Simulation summary

TiNbAs (titanium niobium arsenide) (space group I4/mmm) by DFT-r2SCAN -> calculated band gap Eg 0.00 eV
CrB-type ZrAl by the RPA on formation and cohesion (on PBEsol's orbitals) -> E_coh (RPA) 5.09 eV per atom
Ba₃Si₂As₄ (space group C2/c) by r2SCAN+rVV10 -> volume per atom 30.2 Å3/atom [lab value: volume 30.00 Å³/atom (diffraction)]
Y-Pd-Tl compound Y₁₂Pd₂Tl₃ (space group I4/mmm) by DFT-r2SCAN -> net magnetic moment μ 0.00 μB per atom
ZnCo2F6 (space group Immm) by r2SCAN+rVV10 -> volume per atom 10.1 Å3/atom
Cr₅As₃ (chromium arsenide) (space group Pnma) by r2SCAN+rVV10 -> modulus of rigidity 30 GPa, Young's modulus 82 GPa
Pd-Au-Sn compound PdAuSn₈ (space group C222), compare: mixture by RPBE -> volume V from the Hammer–Hansen–Nørskov functional (RPBE) 26.44 Å3/atom, ΔEf (RPBE) -0.120 eV per atom
CoWN₂ (cobalt tungsten nitride) (space group P6₃/mmc) by DFT-PBE -> net magnetic moment μ 0.00 μB per atom